- AlRu4Si3 in P4/mmm, (103) surface: DFT (r2SCAN) surface energy γ 2.23 J m-2
- CuRbO in R-3c: r²SCAN+U mean atomic volume 23.1 A^3/atom [measured: CuRbO (I4/m): volume = 22.12 Å³/atom (diffraction)]
- Cu2SiTe3 in Pnma, temperature: 900, bands: hse06, carriers: holes, doping: 19: strained cells' levels (r²SCAN, without spin-orbit coupling) hole deformation potential 2.5 eV
- Cu3K2S2Cl in R-3m: r²SCAN+rVV10 density 3.15 g/cc, signed distance to the hull of all other phases (positive above) 42 meV per atom, cohesive energy (E_coh) 3.68 eV atom⁻¹
- TiMgRb3Br9 in P6_322: DFT (r2SCAN) density 3.83 g/cc, signed distance to the hull of all other phases (positive above) 15 meV per atom, cohesive energy (E_coh) 3.21 eV atom⁻¹
- magnesium molybdate in P-1: hybrid DFT (HSE06) total magnetic moment per atom 0.00 μB/atom
- lithium gallium oxide in Cm: PBEsol-1/2 difference between the minimum direct gap and the fundamental gap in PBEsol-1/2 0.00 eV
- Re2VTa2 in I4/mmm: phonons alone in PBEsol, at 300 K, with spin-orbit coupling intrinsic (phonon-limited) resistivity ρe-ph at T = 300 K with spin-orbit coupling (SOC) 6.03 uOhm cm, conduction-electron mean free path at 300 K with spin-orbit effects included 25.7 nm
- ZnPr2Ge4 in Pnma, wavelength: 633, thickness: 10: DFT (PBEsol) minimum principal-axis plasma energy ħω_p,min 2.39 eV, plasma frequency anisotropy ωp,mid/ωp,max along the principal axes 0.98, reflectivity at 633 nm 60 %, localised surface plasmon Q factor (−ε1/ε2) for 633 nm light 0.14, lightness index L* 80, a* (CIE 1976 L*a*b*) 0.00
- MgP2N4 in I-42d: DFT (r2SCAN) density 3.53 g/cc, signed distance to the hull of all other phases (positive above) 197 meV per atom, cohesive energy (E_coh) 4.60 eV atom⁻¹
- hexagonal neodymium(III) hydroxide: DFT (r2SCAN) (remark: 4f moments left out) total magnetic moment per atom 0.00 μB/atom
- ZnNa2K2As2 in R-3m: r²SCAN+rVV10 shear modulus μ 10 GPa, Young's modulus 25 GPa
- GaBaON in Pbca, temperature: 300: Boltzmann equation in PET-MAD, on a structure that the potential relaxed and DFT didn't MLIP-BTE average phonon linewidth normalized by frequency at 300 K 10.07 %
- ScAsS in Pnma: DFT (r2SCAN) formation enthalpy -1.46 eV atom⁻¹
- Ru3PaC in Pm-3m: r²SCAN+rVV10 bulk modulus K 273 GPa
- Fe3Ge in Pm-3m, (110) surface: DFT (r2SCAN) surface energy γ 2.06 J m-2
- AuAg4Ca in F-43m: DFT (r2SCAN) total magnetic moment per atom 0.00 μB/atom
- Ba2Bi3 in I-43d: DFT (r2SCAN) plasma frequency anisotropy ωp,mid/ωp,max along the principal axes 1, total solar absorptance of a smooth, flat surface 60 %, luminous transmittance in daylight (10 nm film) 50 %, localised surface plasmon Q factor (−ε1/ε2) for 633 nm light 0.00, reflectivity at 633 nm 38 %, reflectance difference between polarizations at 633 nm 0 points
- delafossite RhCuO2: r²SCAN's bands fitted to HSE06's (with spin-orbit coupling) HSE06+SOC band gap of the bands used (negative for band overlap) 2.26 eV
- VCrGaO4Br in C2/m: r²SCAN+U shear modulus μ 52 GPa, Young's modulus 131 GPa
- Sr3HgHf2Zr2O12 in P1: DD-RSH-CAM with spin-orbit coupling calculated energy band gap 4.93 eV
- PtBe5 in F-43m, temperature: 300: DFT (r2SCAN) κL along the highest-κ direction at 300 K (r2SCAN, BTE) 20.34 W m⁻¹ K⁻¹, r2SCAN-BTE orientationally averaged lattice thermal conductivity at 300 K in the isotopically pure limit 20.56 W m⁻¹ K⁻¹, four-phonon scattering fraction for heat-carrying modes at 300 K from the Boltzmann transport equation with r2SCAN 5.6 %, thermal-conductivity-weighted median phonon mean free path at 300 K from r2SCAN BTE calculations 70.2 nm, lattice contribution to the thermal conductivity along a at 300 K (Boltzmann transport, r2SCAN functional) 20.34 W m⁻¹ K⁻¹, lattice thermal conductivity along the b axis at 300 K (BTE, r2SCAN) 20.34 W m⁻¹ K⁻¹
- Co4Fe3Si in Im-3m: DFT (r2SCAN) formation enthalpy -0.29 eV atom⁻¹
- CeCdN2 in P3m1: hybrid DFT (HSE06) formation enthalpy -0.61 eV atom⁻¹